At the r2SCAN meta-GGA level, the strontium tantalum vanadium oxide SrTaVO₆ (P2₁/c) shows a calculated band gap Eg of 3.57 eV. According to HSE06 hybrid DFT, MnGe₂O₆ (P4₂/mnm) has a calculated band gap Eg of 3.00 eV. According to HSE06 hybrid DFT, the cesium tin telluride Cs₄SnTe₄ (I4̄2m) has a calculated band gap Eg of 2.56 eV. At the HSE06 hybrid DFT level, gallium vanadate (P3₁21) shows a calculated band gap Eg of 5.39 eV. According to r²SCAN+U, erbium manganite (R3) (remark: 4f levels left out) has a calculated band gap Eg of 0.31 eV. In the lab, ErMnO3 (hexagonal, P63cm) shows a band gap of 1.6 eV (approximate value, p-type). According to HSE06 hybrid DFT, AgThNTe (P4/nmm) has a calculated band gap Eg of 2.00 eV. According to r2SCAN meta-GGA, intermetallic W₇Al (P4/mmm) has a calculated band gap Eg of 0.00 eV. According to r2SCAN meta-GGA, intermetallic FeGa₄ (Im3̄m) has a calculated band gap Eg of 0.00 eV. At the r²SCAN+U+rVV10 level, Al₂NbWO₄Cl₈ (C2/m) shows a calculated band gap Eg of 2.09 eV. At the HSE06 hybrid DFT level, La2GdO4 (P-3m1) shows a calculated band gap Eg of 1.28 eV. At the HSE06 hybrid DFT level, LiAl(CN₂)₂ (Pbcn) shows a calculated band gap Eg of 4.83 eV. According to HSE06 hybrid DFT, ZnO (P63/mmc) has a calculated band gap Eg of 2.60 eV. Measurements on ZnO (P63mc) find a band gap of 3.28 eV (powder, 300 K, photoluminescence).